PET-OMAD-S (machine-learned potential) gives intermetallic BaPb3 [R-3m] a volume of 33 Å³ per atom.

r²SCAN predicts that rhombohedral K2O3Sn2 [R-3m] has a volume of 21 Å³ per atom. In experiments on it, the volume is 21.28 Å³/atom (diffraction).

PBEsol gives CHfNTi [P4/mmm] a volume of 11 Å³ per atom.

PBEsol predicts that intermetallic MgHg2 [I4/mmm] has a volume of 21 Å³ per atom. Measurements on it find a volume of 21.60 Å³/atom (diffraction).

SevenNet-0 (machine-learned potential) predicts that CGeSn2 [R3m] (remark: doubtful: it relaxed to a cell whose proportions differ from the given one's by over 8%) has a volume of 22 Å³ per atom.

r²SCAN predicts that R-diniobium pentoxide has a volume of 14 Å³ per atom. Experiment gives Nb2O5 (C2/m) a volume of 14.64 Å³/atom (diffraction).

EAM (force field) predicts that NiCu [C2/m] has a volume of 11 Å³ per atom.

PBE predicts that CHf2N4Nb2Ta [Cm] has a volume of 11 Å³ per atom.

PET-OMAD-S (machine-learned potential) gives lautite (AsCuS) [Pnma] a volume of 19 Å³ per atom. Experiment gives it a volume of 19.35 Å³/atom (298 K, diffraction).

PBEsol gives Cd4S4TeZn [I-4m2] a volume of 25 Å³ per atom.

MACE-MPA-0 (machine-learned potential) predicts that orthorhombic tridymite (silicon(IV) oxide) [C222_1] has a volume of 16 Å³ per atom. Experiment gives it a volume of 15.08 Å³/atom (diffraction).

AM05 gives S [Pm-3m] a volume of 16 Å³ per atom. Experiment gives S (Fddd) a volume of 25.52 Å³/atom (diffraction).

PBE gives In2Al8P5Sb2As3 [Cm] a volume of 24 Å³ per atom.

PBE predicts that ordered Ga0.5Al0.5Sb [P-4m2] has a volume of 30 Å³ per atom.

PBE gives face-centered cubic palladium a volume of 15 Å³ per atom. In experiments on it, the volume is 14.75 Å³/atom (diffraction).

PET-OMat-S (machine-learned potential) gives intermetallic Mg2NiZnSn2 [R3m] a volume of 21 Å³ per atom.